| Compound | Space group | Case | Functional | Elastic Debye temperature [K] | observed |
|---|---|---|---|---|---|
| AlNO4 | P3221 | - | MACE-MPA-0 (machine-learned potential) | 599.9 | - |
| Sn3PtS8 | R-3m | - | GGA-PBE | 272.1 | - |
| FeCoPt6 | P4mm | - | SevenNet-l3i5 (machine-learned potential) | 300.0 | - |
| In5N2As3 | C2 | - | PET-OMat-S+D3(BJ) (machine-learned potential) | 268.7 | - |
| BaNbAsO6 | P312 | - | GGA-PBE | 375.1 | - |
| ordered In0.6Al0.4As0.6P0.4 | R3m | - | PET-OMat-S (machine-learned potential) | 298.7 | - |
| ordered AlP0.5As0.5 | R3m | - | GGA-PBE | 447.1 | - |
| RuFeSe4 | P2/m | - | DFT-LDA | 456.1 | - |
| nantokite (copper(I) chloride) | - | started as R3m | GGA-PBEsol | 188.2 | Debye temperature = 240 K (sphalerite, 300 K) |
| ordered Ga0.75Al0.25P0.25Sb0.75 | Cm | - | PET-MAD-S 1.6 (machine-learned potential) | 284.2 | - |
| Ga5InP4As2 | Cm | - | GFN1-xTB (tight binding) | 327.6 | - |
| ordered Sn0.25Si0.75 | P-4m2 | - | GGA-PBE | 417.7 | - |
| Heusler Co2MnGa | Fm-3m | - | r²SCAN | 501.1 | Debye temperature = 360 K (L21 full Heusler, single crystal, calorimetric, specific heat) |
| In3Ga2AlAs6 | C222 | - | GGA-PBEsol | 281.4 | - |
| ordered Ga0.5Al0.5P | P3m1 | - | GGA-PBEsol | 466.2 | - |
| ZrGeO4 (zirconium germanate) | P21 | - | GGA-PBE | 472.7 | - |
| ScN (scandium nitride) | P63/mmc | started as NiAs type | GGA-PBE | 782.5 | ScN (Fm-3m): Debye temperature = 721 K |
| SnSi2C3 | Imm2 | - | PET-MAD-S 1.6 (machine-learned potential) | 785.8 | - |
| PbCdSe2 | R-3m | - | GGA-PBE | 189.1 | - |
| AlBN2 | P3m1 | - | GGA-PBEsol | 1071 | - |
| RuCoAl2 | P4/mmm | - | GGA-PBE | 560.8 | - |
| Ru2FeSn | Fm-3m | - | GGA-PBEsol | 406.7 | - |
| NaSbTe2 | R-3m | - | PET-OMat-S (machine-learned potential) | 180.2 | - |
| SnSi11 | C2 | - | PET-OMat-S (machine-learned potential) | 529.5 | - |
| CdNaO2 | P4/mmm | - | GGA-PBEsol | 395.7 | - |
| Au3La | P4/mmm | - | r²SCAN | 114.5 | - |
| fcc nickel | - | - | GGA-PBE | 484.0 | Debye temperature = 390 K (fcc) |
| ordered Ga0.5Al0.5As | P3m1 | - | GGA-PBE | 344.6 | - |
| HfMo2N3 | C2/m | - | GGA-PBEsol | 660.8 | - |
| TiSiO4 (titanium orthosilicate) | Pmma | - | GGA-PBE | 460.4 | - |
| AgBi2 | P21/m | - | MACE-MPA-0 (machine-learned potential) | 106.4 | - |
| FePd3 | Pm-3m | on the lattice of FeCo3 | GGA-PBE | 522.6 | - |